Simulation summary

compound & space group & method & volume [Å³/atom] & measured \\
\hline
ThPt$_2$Al$_3$ & No. 191 & DFT-r2SCAN & 18 & - \\
PtCu & P4/mmm & DFT-PBE & 14 & - \\
RbBa$_3$(N$_3$)Te$_3$ & No. 10 & DFT-r2SCAN & 36 & - \\
famatinite Cu$_3$SbS$_4$ & No. 121 & r2SCAN+rVV10 & 19 & volume = 19.55 Å³/atom (diffraction) \\
RbBa2TaO5 & I4/mcm & DFT-r2SCAN & 19 & - \\
Ni$_3$RhGa$_3$Ge & No. 146 & DFT-r2SCAN & 13 & - \\
Ba$_2$La$_2$CuGa$_3$ & No. 25 & r2SCAN+rVV10 & 29 & - \\
MgI$_2$ & No. 164 & r2SCAN+rVV10 & 41 & - \\
BaCu2S2 & C2/m & DFT-r2SCAN & 20 & BaCu2S2 (Pnma): volume = 19.67 Å³/atom (diffraction) \\
LiNb$_2$Se$_4$ & No. 164 & DFT-r2SCAN & 21 & - \\
Mg3Pt4Hg & P4/mmm & DFT-r2SCAN & 16 & - \\
RbScO$_2$ & No. 166 & DFT-r2SCAN & 15 & RbScO2 (P63/mmc): volume = 14.63 Å³/atom (diffraction) \\
Eu$_2$TeF$_2$ & No. 139 & BEEF-vdW & 24 & - \\
LuNiSi & No. 62 & DFT-r2SCAN & 16 & - \\
CaBeO$_2$ & No. 152 & DFT-r2SCAN & 10 & - \\
Na$_5$Ba$_2$Sb$_3$ & No. 139 & DFT-r2SCAN & 32 & - \\